First-principles data

GaAlO3 in Cm, -1.5% biaxial strain in the (001) plane by PET-OMat-S (machine-learned potential) => strain-induced change in total energy 5.057 meV/atom, direction-averaged in-plane stress σ_ip (positive for tension) -5.243 GPa
zinc-blende HgSe in F-43m, +2.4% biaxial strain in the (111) plane by DFT (LDA) => mean atomic volume 29 Å3/atom; vs experimental value: unstrained HgSe (F-43m): volume = 27.98 Å³/atom (diffraction)
Sn2W2MoS10 (tin tungsten molybdenum sulfide), isolated sheet by DFT-PBEsol => density of states within about 0.2 eV of the Fermi energy 0.216 states/eV per atom
GeSi2O6 in C2, +1% uniaxial strain along [010] by DFT-PBEsol => calculated min. direct gap 4.705 eV
monoclinic ordered HfSe0.5Te1.5 in #6 by r2SCAN+rVV10 (remark: doubtful: it includes the strain energy of another functional's geometry) => E_form -1.1 eV atom⁻¹
RuCrN2 in P3m1 by DFT (LDA) => magnetic moment 0.5 μB/atom
TiVGe4 in F222, +3% uniaxial strain along [010] by DFT (r2SCAN) => density of states within about 0.2 eV of the Fermi energy 0.449 states/eV per atom, strain-induced change in total energy 9.018 meV/atom, applied uniaxial stress (σ > 0 for tension) 5.809 GPa
trigonal tin(IV) oxide in #154 by MACE-MPA-0 (machine-learned potential) (remark: without LO-TO splitting) => ω_max(Γ) 664 cm^-1; vs experimental value: SnO2 (rutile, P42/mnm): highest zone-centre phonon = 779.5 cm⁻¹ (powder, 80 K, Raman spectroscopy)
tetragonal Ti7C3N4 in #107 by WC (remark: doubtful: it includes the strain energy of another functional's geometry) => E_form -1.7 eV atom⁻¹
hexagonal pentamolybdenum trisilicide by DFT-PBEsol => density of states within about 0.4 eV of the Fermi energy 0.824 states/eV per atom
Cd2HgS3 in I-4m2, +2% biaxial strain in the (001) plane by DFT-PBEsol => lowest optical phonon frequency at Γ (imaginary shown as negative) 35.33 cm^-1
cubic CsBiO3 (cesium bismuth oxide) in #221, same cell size and shape as RbBiO3 by DFT-PBEsol => compression modulus 117 GPa